DFT results

hybrid DFT (HSE06) predicts that bismuth orthoborate (P2_1/c) has a net magnetic moment μ of 0.00 μ_B/atom.

r2SCAN+rVV10 gives dimercury dichloride (I4/mmm) a highest zone-centre vibrational wavenumber excluding the longitudinal-optical (LO) shift of 266 cm-1, a frequency of the most intense Raman mode in the 120–400 cm⁻¹ range of 161 cm-1, a Raman efficiency of the most intense line between 120 and 400 cm⁻¹ of 2278.4 10⁻⁹ per cm and steradian, a total Raman efficiency S_tot in the 120–400 cm⁻¹ window without LO lines of 3917.4 10⁻⁹ per cm and steradian and a Raman area ratio A_peak/A_total (strongest peak within 120–400 cm⁻¹ over full spectrum) of 58 %. Experiment gives it a highest zone-centre phonon of 275 cm⁻¹ (Raman scattering).

DFT (r2SCAN) predicts that VSiB (Cmcm) has a lowest principal value of ρ_e-ph at 300 K from the r2SCAN functional of 9.24 micro-ohm cm, a ρ_max/ρ_min over crystal directions in r2SCAN of 2.05, a phonon contribution to the electrical resistivity at 77 K (Ziman formula) of 0.49 micro-ohm cm, a phonon-limited temperature coefficient of resistivity α (r2SCAN, 300 K) of 0.492 % per K, a Drude momentum relaxation time at T = 300 K calculated with r²SCAN of 40.2 fs and a plasma energy ħω_p (r2SCAN) of 3.10 eV.

r2SCAN+rVV10 gives Ba2NI (R3m) a formation energy from the elements of -1.31 eV per atom.

DFT (r2SCAN) predicts that wurtzite lithium chloride has an optical dielectric constant of 2.39, a minimum optical phonon frequency at q = 0 of 75 cm-1, a highest Γ-point phonon frequency including LO–TO splitting of 445 cm-1 and a mean wavenumber of the polar vibrational modes of 323 cm-1. When LiCl (Fm-3m) is measured, the electronic permittivity is 2.75.

r2SCAN+rVV10 gives tantalum dioxide fluoride (Pmma) an energy above the convex hull of competing phases of 13 meV per atom.

r2SCAN, from the optical spectrum gives Pd4HgIn3 (Im-3m) an intraband plasma energy ħω_p of 7.38 eV.

hybrid DFT (HSE06) predicts that LiGeON (Pnma) has a computed smallest direct band-gap energy E_g,dir of 4.74 eV.

DD-r2SCANH with spin-orbit coupling gives CdInCl3 (R3m) a computed VBM–CBM gap of 3.66 eV.

DFT (r2SCAN) predicts that HfTaNiP (P2_1/m) has a D_calc of 12.35 g cm⁻³, a cohesive energy of 6.48 eV per atom and a N(E_F) of 0.63 per eV per atom.

DFT (r2SCAN) gives VReSi4 (Cmmm) a computed VBM–CBM gap of 0.00 eV.

linear response in PBEsol predicts that LaIn3 (Pm-3m) has a λ of 0.48. In the lab, it shows an electron–phonon coupling constant of 0.44 (by McMillan's formula, from Tc and heat capacity).

hybrid DFT (HSE06) gives TiSnO4 (Cmmm) a computed VBM–CBM gap of 3.54 eV.

hybrid DFT (HSE06) predicts that TiPN3 (Amm2) has a computed VBM–CBM gap of 1.73 eV.

an optimally tuned hybrid with spin-orbit coupling gives thallium tetrachloroaurate (C2/c) a computed VBM–CBM gap of 2.95 eV.

DFT (r2SCAN) gives ScZrTi2Ni2 (Pmc2_1) a net magnetic moment μ of 0.00 μ_B/atom.